hafnia (HfO2) in P42/nmc, neutral Cu interstitial (Cu_i), 24-atom supercell by LDA+U → computed maximum bandgap in the neighbourhood of the Fermi energy 3.238 eV, computed E_LUMO − E_HOMO 0.000 eV [measured: undoped HfO2 (phase not stated): band gap 5.8 eV]
tetragonal TlInSe2 in I4/mcm, neutral Se vacancy, 32-atom cell by HSE06@PBE → computed maximum bandgap in the neighbourhood of the Fermi energy 0.975 eV, computed E_LUMO − E_HOMO 0.975 eV [measured: undoped TlInSe2 (I4/mcm): band gap 1.2 eV (indirect)]
Mg2N4SiSn in I-4 by BLYP → computed maximum bandgap in the neighbourhood of the Fermi energy 2.493 eV, computed E_LUMO − E_HOMO 2.493 eV
lead(II) oxide (PbO), neutral Pb vacancy (V_Pb) in a sheet, 36-atom supercell by PBE → computed maximum bandgap in the neighbourhood of the Fermi energy 2.364 eV, computed E_LUMO − E_HOMO 0.000 eV
Cd2SSe in R3m, As on the Se site (As_Se), +0.5% (0001) biaxial strain ({111} of the parent cubic lattice), 25% As-doped by PBEsol → computed maximum bandgap in the neighbourhood of the Fermi energy 0.269 eV, computed E_LUMO − E_HOMO 0.000 eV
Mg3O4Zn in Cm, Al on the Mg site (Al_Mg) (site 1 of 3), -1.5% equibiaxial strain parallel to (11-20), Al doping level 16.7% by WC → computed maximum bandgap in the neighbourhood of the Fermi energy 1.585 eV, computed E_LUMO − E_HOMO 0.000 eV
Pb2TiSnO6 in Amm2, neutral O vacancy (site 2 of 5), 30-atom cell by HSE06 → computed maximum bandgap in the neighbourhood of the Fermi energy 3.057 eV, computed E_LUMO − E_HOMO 3.057 eV
Ge5Si7 in R3, P on the Si site (P_Si) (next to 2 Ge and 2 Si), 14.3% P doping by PBE → computed maximum bandgap in the neighbourhood of the Fermi energy 0.318 eV, computed E_LUMO − E_HOMO 0.000 eV
PdPtS2Se2 in P21/c by HSE06@PBE → computed maximum bandgap in the neighbourhood of the Fermi energy 1.094 eV, computed E_LUMO − E_HOMO 1.094 eV
SrWO4 in C2/c, neutral O vacancy, 24-atom cell by r2SCAN → computed maximum bandgap in the neighbourhood of the Fermi energy 2.588 eV, computed E_LUMO − E_HOMO 2.051 eV
defect chalcopyrite HgGa2S4 in I-4, under +1% of biaxial strain in the (001) plane by LDA → computed maximum bandgap in the neighbourhood of the Fermi energy 1.471 eV, computed E_LUMO − E_HOMO 1.471 eV [measured: unstrained HgGa2S4 (I-4): band gap 2.84 eV (single crystal, photoelectric measurements)]
F3LiNa2 in P-3m1, Mn on the Li site (Mn_Li), 1/4 substitution by PW91 (remark: doubtful: the moment doesn't fit the electron count, so bands are partly filled on this k-mesh) → computed maximum bandgap in the neighbourhood of the Fermi energy 3.009 eV, computed E_LUMO − E_HOMO 0.000 eV
MgSe2Zn in P3m1, neutral Se-on-Zn antisite (Se_Zn), 36-atom supercell at -0.8% (0001) epitaxial strain by PBE0@PBE → computed maximum bandgap in the neighbourhood of the Fermi energy 2.703 eV, computed E_LUMO − E_HOMO 2.703 eV
GeSi11 in P1 by PBE (remark: doubtful: the k-points may have missed a band edge, or a crossing of bands) → computed maximum bandgap in the neighbourhood of the Fermi energy 0.615 eV, computed E_LUMO − E_HOMO 0.615 eV
HfTiZr2O8 in C222, neutral O vacancy (next to 1 Ti and 2 Zr), 36-atom cell by r2SCAN → computed maximum bandgap in the neighbourhood of the Fermi energy 2.720 eV, computed E_LUMO − E_HOMO 0.742 eV
HfSSe in P3m1, neutral S self-interstitial (S_i), 27-atom supercell by PBE0@PBE → computed maximum bandgap in the neighbourhood of the Fermi energy 1.995 eV, computed E_LUMO − E_HOMO 1.995 eV
AlAs3In3Sb in R3m, neutral Sb-on-Al antisite (Sb_Al), 32-atom supercell by HSE06@PBE → computed maximum bandgap in the neighbourhood of the Fermi energy 0.572 eV, computed E_LUMO − E_HOMO 0.572 eV
Hf3O8Zr in Pmmm, neutral O vacancy (V_O) (site 4 of 4), 24-atom supercell by PBEsol0 → computed maximum bandgap in the neighbourhood of the Fermi energy 2.997 eV, computed E_LUMO − E_HOMO 2.480 eV
AlIn2P2Sb in Imm2 by PBEsol → computed maximum bandgap in the neighbourhood of the Fermi energy 0.304 eV, computed E_LUMO − E_HOMO 0.304 eV
Al2Ga3N6Sc in Cm by r2SCAN → computed maximum bandgap in the neighbourhood of the Fermi energy 3.218 eV, computed E_LUMO − E_HOMO 3.218 eV
vacancy-ordered double perovskite rubidium hexabromotellurate in Fm-3m by HSE06@PBE → computed maximum bandgap in the neighbourhood of the Fermi energy 2.661 eV, computed E_LUMO − E_HOMO 2.661 eV [measured: optical gap 2.07 eV (powder, UV-visible absorption edge)]
hafnium silicate (HfSiO4) in Cmmm, neutral O self-interstitial (O_i), 24-atom supercell by PBE0@PBE → computed maximum bandgap in the neighbourhood of the Fermi energy 4.659 eV, computed E_LUMO − E_HOMO 4.659 eV [measured: undoped HfSiO4 (amorphous): band gap 6.0 eV]
Mg2O3Zn in P-3m1, N on the O site (N_O) (next to 1 Mg and 4 Zn), 16.7% N doping by HSEsol → computed maximum bandgap in the neighbourhood of the Fermi energy 2.295 eV, computed E_LUMO − E_HOMO 0.000 eV, total spin magnetic moment of the cell 0.999 μB, maximum site-projected spin moment 0.560 μB
magnesium chromite (MgCr2O4) in Fd-3m by B3LYP (remark: not the ground state) → computed maximum bandgap in the neighbourhood of the Fermi energy 4.098 eV, computed E_LUMO − E_HOMO 4.098 eV, maximum site-projected spin moment 2.886 μB [measured: ordered moment 2.63 μB (for Cr, 4.2 K); MgCr2O4 (Fd-3m): optical gap 1.95 eV (nanostructure, diffuse reflectance)]
alpha-Si3N4 in P31c, C substituting for N (site 4 of 4), 1 in 16 by HSE06@PBE → computed maximum bandgap in the neighbourhood of the Fermi energy 3.146 eV, computed E_LUMO − E_HOMO 2.546 eV, total spin magnetic moment of the cell 1 μB, maximum site-projected spin moment 0.230 μB [measured: undoped Si3N4 (P31c): optical gap 5.6 eV (powder, diffuse reflectance edge)]
CsCl-type cesium iodide by PBE → computed maximum bandgap in the neighbourhood of the Fermi energy 3.688 eV, computed E_LUMO − E_HOMO 3.688 eV [measured: band gap 6.2 eV]
zinc-blende aluminum phosphide, neutral P-on-Al antisite (P_Al), 32-atom supercell by PBE → computed maximum bandgap in the neighbourhood of the Fermi energy 1.008 eV, computed E_LUMO − E_HOMO 0.000 eV [measured: undoped AlP (zincblende, F-43m): band gap 2.42 eV (300 K, indirect)]
GeO8Si3 in P-4, Ga on the Si site (Ga_Si) (site 2 of 2), 1/6 substitution by PBEsol → computed maximum bandgap in the neighbourhood of the Fermi energy 4.244 eV, computed E_LUMO − E_HOMO 0.193 eV
selenium (Se) in P3121, neutral O interstitial (O_i), 27-atom supercell by PBEsol → computed maximum bandgap in the neighbourhood of the Fermi energy 0.341 eV, computed E_LUMO − E_HOMO 0.341 eV [measured: undoped Se (gray, helical chains, P3121): band gap 1.84 eV]
Na3HfF8 in Cmcm, neutral F vacancy (next to 2 F and 4 Na), 24-atom cell by PBE → computed maximum bandgap in the neighbourhood of the Fermi energy 5.237 eV, computed E_LUMO − E_HOMO 0.562 eV
CdMgO3Zn in P21, neutral Zn-on-Cd antisite (Zn_Cd), 24-atom supercell by revPBE → computed maximum bandgap in the neighbourhood of the Fermi energy 1.149 eV, computed E_LUMO − E_HOMO 1.149 eV
Ga2SeS, As substituting for Se in a sheet, 1 in 8 by PBE → computed maximum bandgap in the neighbourhood of the Fermi energy 1.376 eV, computed E_LUMO − E_HOMO 0.177 eV